La2Cu2O5 (Pbam) | DFT (r2SCAN) | mean atomic volume 12.4 Å³/atom; vs measured: volume 12.53 Å³/atom (diffraction)
CuFe3S5 (P1) | DFT (r2SCAN) | mean atomic volume 19.8 Å³/atom